Computed values

* AgNbO7Se2 (space group No. 63), S at the Se position, 1 in 8: HSE06+D3(BJ) computed largest Eg near the Fermi energy 3.060 eV, computed electronic gap between occupied and empty levels 3.060 eV; vs experiment: undoped AgNbO7Se2 (Cmcm): band gap = 3.12 eV (powder, 295 K, diffuse reflectance)
* GaIn2P3 (space group No. 31): DFT-LDA computed largest Eg near the Fermi energy 0.589 eV, computed electronic gap between occupied and empty levels 0.589 eV